Simulation summary

1. ordered Ge₁.₅Si₁.₅N₄ (space group No. 6), Sb(Ge) (site 2 of 3), 1 in 6: PBEsol lattice parameter a 8.015 angstrom, b 3.028 angstrom, lattice parameter c 7.798 angstrom, average distance from the impurity site to the 4 nearest atoms 2.049 angstrom, ΔV_atom/V_atom 2.625 %
2. ZnFe₂HfO₆ (space group No. 146), N(O) (site 2 of 2), 1 in 24: PBE total spin moment per cell 1 μB, maximum atom-resolved spin moment 3.515 μB
3. SnPtS₂Se₂ (space group No. 6), free-standing 2D crystal, 1 layer: HSE06@PBE calculated smallest direct gap 2.033 eV
4. stannic oxide (space group No. 152): PBEsol cell volume per atom 16.6 Å3/atom; vs expt.: SnO2 (P42/mnm): volume 11.91 Å³/atom (diffraction)
5. CsCrCl3 (space group C2/m): PBEsol (remark: not the ground state) maximum atom-resolved spin moment 3.310 μB; vs expt.: CsCrCl3 (phase not stated): ordered moment 3.2 μB (for Cr, neutron diffraction)
6. ordered PtS₀.₅Se₁.₅ (space group No. 156): PBE+rVV10L N(E) within ~0.4 eV of EF 0.233 states/eV per atom
7. θ-Al2O3 (space group C2/m), (100) surface, 22.9 Å film: AM05 (remark: doubtful) CBM depth below vacuum 3.50 eV; vs expt.: Al2O3 (amorphous): electron affinity 3 eV
8. omeiite (OsAs₂), Ge(As), 1 in 16: rev-vdW-DF2 (remark: doubtful: it includes the strain energy of another functional's geometry) substitutional energy 0.78 eV
9. NbZrCN (space group No. 123), neutral Cᵢ, 32-atom cell: TPSS N(E) within ~0.4 eV of EF 0.332 states/eV per atom
10. AlMo (space group Cmmm): PBE cell volume per atom 15.3 Å3/atom
11. TaNb3S8 (space group Cmmm), (100) surface, 4.2 Å film: WC (remark: doubtful: it includes the strain energy of another functional's geometry) γ_surf 0.87 J/m2
12. PbSb2O6-type calcium metaantimonate(112̄0) (space group No. 162), 7.9 Å film: PBE+D4 calculated smallest direct gap 1.587 eV
13. bismuth(III) telluride (space group No. 166), free-standing 2D crystal, 3 layers: r2SCAN+rVV10 ionization energy 5.24 eV; vs expt.: Bi2Te3 (R-3m): ionisation energy 5.3 eV (photoemission threshold)
14. Ni₂AuAg (space group No. 12): PBE (remark: without LO-TO splitting) highest Γ-point phonon frequency 229 cm-1
15. Li₂Ga₂Se₃S(010) (space group No. 8), 5.9 Å film: PBEsol CBM depth below vacuum 4.27 eV
16. BaCu₃Ga₄ (space group No. 123), Co(Cu) (8-fold site), 16.7% Co: PBE lattice parameter a 4.290 angstrom, lattice parameter c 8.306 angstrom, average distance from the impurity site to the 8 nearest atoms 2.480 angstrom, ΔV_atom/V_atom -1.708 %
17. Ga2Al2As3Bi (space group Pm), S substituting for As (site 2 of 3), 1 in 12: PBEsol+D3 (remark: doubtful: it includes the strain energy of another functional's geometry) substitutional energy -0.25 eV
18. ferroelectric lithium tantalate, neutral v(Li), 40-atom cell: PBEsol total spin moment per cell 1 μB, maximum atom-resolved spin moment 0.111 μB
19. Ti4NbRu5 (space group P4/m), Mo substituting for Ti, 1 in 12: PBEsol N(E) within ~0.4 eV of EF 0.571 states/eV per atom
20. orthorhombic barium hydride(010), 10.3 Å film: r2SCAN γ_surf 0.53 J/m2
21. MoW₂C₃ (space group No. 155): optB86b-vdW cell volume per atom 10.4 Å3/atom
22. iron diantimonide, (010)-oriented slab, about 10 Å thick: revPBE N(E) within ~0.2 eV of EF 0.760 states/eV per atom, spin polarization P close to the Fermi level -36.31 %, maximum atom-resolved spin moment 2.213 μB
23. La₂YNbO₇ (space group No. 40): PBEsol (remark: doubtful) average electron effective mass 1.51 m0
24. HfS2, neutral Hf vacancy in a sheet, 36-atom cell, Hf-rich: SevenNet-0 (machine-learned potential) E_f 8.03 eV
25. α-quartz silicon dioxide(0001) (space group No. 154), 7.3 Å film: PBEsol ionization energy 8.49 eV; vs expt.: SiO2 (amorphous): ionisation energy 9.4 eV
26. NaLi3Ta4O12 (space group R32): r2SCAN (remark: doubtful) hole effective mass (harmonic mean over directions) 4.333 m0
27. tantalum(V) oxide (space group No. 59), F(O) (site 2 of 3), 5% F: AM05 (remark: doubtful) total spin moment per cell 0.158 μB, maximum atom-resolved spin moment 0.049 μB
28. BiSb₃Te₆ (space group No. 1), As(Te) (site 3 of 6), 1 in 18: r2SCAN+rVV10 (remark: doubtful: it includes the strain energy of another functional's geometry) substitutional energy 0.89 eV
29. VOClBr (space group No. 44): vdW-DF-C09 magnetic moment per atom 0.25 Bohr magnetons per atom
30. V₃CrO₈ (space group No. 65), Ta(V) (site 2 of 2), 1 in 6: r2SCAN N(E) within ~0.4 eV of EF 0.277 states/eV per atom, spin polarization P close to the Fermi level 99.55 %, total spin moment per cell 10 μB, maximum atom-resolved spin moment 2.191 μB
31. Pd₂Ni₃, (100)-oriented slab, about 7 Å thick ({211} on the underlying cubic axes), with Au for the outermost Pd: PW91 magnetic moment per atom 0.45 Bohr magnetons per atom
32. Mn₃Ge(111) (space group No. 221), 8.3 Å film: PBEsol workfunction 4.69 eV